r2SCAN run on InLi (R-3m, #166) finished: mean atomic volume = 21.3 Å3/atom [measured: InLi (Fd-3m): volume 19.53 Å³/atom (diffraction)]
PBE run on MgCdZn2O4 (Pm) finished: mean atomic volume = 13.4 Å3/atom
GFN1-xTB (tight binding) run on GeSi5 (P3m1, #156) finished: theoretical band gap = 0.47 eV
vdW-DF-C09 run on SnZrHf2O8 (P1, #1), +0.8% uniaxial strain along [001] finished: mean atomic volume = 11.8 Å3/atom
r2SCAN run on Mo2WHfN4 (P3m1, #156), at 7.5 GPa finished: mean atomic volume = 10.2 Å3/atom
PET-MAD-S 1.6 (machine-learned potential) run on InSc4N5 (C2/m, #12) finished: mean atomic volume = 11.6 Å3/atom
LDA run on HgAuAgSiS4 (I-4, #82) finished: mean atomic volume = 21.1 Å3/atom
PBEsol run on AuCa2N (Fm-3m, #225), at 5 GPa finished: mean atomic volume = 17.4 Å3/atom [measured: AuCa2N (Cmcm) at ambient pressure: volume 19.89 Å³/atom (diffraction)]
PET-OMat-S (machine-learned potential) run on ZrSiC2 (P3m1, #156) (remark: without LO-TO splitting) finished: highest optical phonon frequency at Γ = 836 1/cm
PBE+U run on Cr3NiO7 (R-3, #148) finished: magnetic moment per atom = 0.73 μ_B/atom
LDA run on NiSnPF (P4/mmm, #123), at 12 GPa finished: magnetic moment per atom = 0.16 μ_B/atom
rev-vdW-DF2 run on MoVS4 (P-6m2) finished: crystallographic density Dx = 4.366 g/cm³, average nearest-neighbor distance = 2.379 Å, lattice parameter a = 3.164 Å, lattice parameter c = 12.07 Å, average distance from the S site to its 3 nearest neighbors = 2.379 Å
PET-MAD-S 1.6 (machine-learned potential) run on W2In2BC (Amm2) finished: minimum optical phonon frequency ω_min at the Γ point (imaginary modes negative) = 15.68 1/cm
r2SCAN+rVV10 run on Ge4SSe3 (Cm, #8) finished: formation energy per atom = -0.24 eV/atom
PBEsol run on manganese distannide (I4/mcm, #140) finished: mean atomic volume = 18.7 Å3/atom [measured: volume 19.94 Å³/atom (157 K, diffraction)]
PBE run on NaLaTi2O6 (Fm-3m) finished: formation energy per atom = -3.02 eV/atom